First-principles data

PET-OMat-S (machine-learned potential) run on cubic Y3ScHg4 (Im-3m) finished: incompressibility = 65 GPa
PET-OMat-S (machine-learned potential) run on K3BaSe2Cl (P4/mmm) finished: incompressibility = 18 GPa
DFT-PBEsol run on tetragonal TiO2 (titanium(IV) oxide) (P42/mnm), on the lattice of SnO2 finished: incompressibility = 87 GPa [measured: TiO2 (rutile, P42/mnm): bulk modulus 222 GPa (isothermal, K' fixed at 4, high-pressure compression)]
MACE-MPA-0 (machine-learned potential) run on trigonal MnVP2 (P-3m1) finished: incompressibility = 155 GPa
SevenNet-l3i5 (machine-learned potential) run on AlWN2 (P63/mmc) finished: incompressibility = 291 GPa
PET-OMat-S (machine-learned potential) run on cubic PbFe2SnO6 (Fm-3m) finished: incompressibility = 138 GPa
DFT-PBE run on AlN (aluminium nitride) finished: incompressibility = 194 GPa [measured: bulk modulus 201 GPa]
DFT-PBE run on MgHfO3 (R32) finished: incompressibility = 148 GPa
SevenNet-l3i5 (machine-learned potential) run on ErZnPb (F-43m) (remark: not the ground state) finished: incompressibility = 65 GPa
DFT-PBE run on hexagonal yttrium monoaluminate (P63/mmc) finished: incompressibility = 171 GPa [measured: YAlO3 (Pnma): bulk modulus 192 GPa]
DFT-PBEsol run on cubic VFeSb (F-43m) finished: incompressibility = 179 GPa
DFT-r2SCAN run on hexagonal close-packed aluminium finished: incompressibility = 89 GPa [measured: Al (Fm-3m): bulk modulus 75.9 GPa (single crystal, from literature single-crystal elastic constants)]